crystal, symmetry, case, functional, remark, result, expt.
tetragonal RuNi, P4/mmm, lattice fixed to that of NiCu, LDA, -, mean distance to the nearest neighbour 2.439 Å; mean distance from the Ru site to its 12 nearest neighbours 2.453 Å, -
orthorhombic MnSiO4, Cmmm, -, PET-OMat-S (machine-learned potential), not the ground state, lowest optical phonon at the zone centre (negative if imaginary) 131.6 cm⁻¹, -
InGaPAs, R3m, "+1.5% biaxial strain in the (0001) plane, other dimensions held", PBE, -, "energy relative to the unstrained cell 4.758 meV/atom; mean in-plane stress, positive in tension 2.039 GPa", -
trigonal CrMoW3N5, P3m1, +0.5% axial strain in the [0001] direction, PBEsol, -, "density of states within about 0.2 eV of the Fermi level 0.633 states/eV per atom; spin polarisation near the Fermi level 12.15 %; energy relative to the unstrained cell 0.428 meV/atom; uniaxial stress, positive in tension 3.381 GPa", -
GaB4P5, Cm, "+2.4% biaxial strain in the (001) plane, other dimensions held", HSE06@PBE, -, calculated band gap 1.3 eV, -
lead chloride, -, "2D sheet, isotropic in-plane strain of +4.5%", HSE06, -, calculated band gap 3.9 eV, -
orthorhombic lead titanate, Amm2, -, PBEsol, -, static dielectric constant 202, "PbTiO3 (P4mm): static permittivity = 200 (ceramic, approximate)"
orthorhombic Sc3BAl2N6, Amm2, -, r2SCAN, -, mean electron effective mass 0.78 m_e, -
tiemannite (mercury selenide), -, +4.5% (001) biaxial strain, r2SCAN, without LO-TO splitting, highest zone-center phonon frequency 115 cm-1, unstrained HgSe (F-43m): highest zone-centre phonon = 132 cm⁻¹ (far-infrared reflectivity)
WMoSSe3, P3m1, +1.5% biaxial strain in the (0001) plane, PET-OMat-S+D3(BJ) (machine-learned potential), -, "energy relative to the unstrained cell 6.258 meV/atom; mean in-plane stress, positive in tension 3.361 GPa", -
WTiRu2O8, P2/m, +1.5% uniaxial strain along [001], r2SCAN, -, lattice constant a 4.699 Å; lattice constant b 2.857 Å; lattice constant c 9.630 Å; density 7.217 g/cm³; mean distance to the nearest neighbour 1.945 Å; shortest distance from Ti to its first shell of neighbours 1.928 Å, -
B2 thallium bromide, -, lattice fixed to that of TlCl, B3PW91, -, calculated smallest direct gap 2.715 eV, unstrained TlBr (Pm-3m): smallest direct gap = 3.05 eV (optical)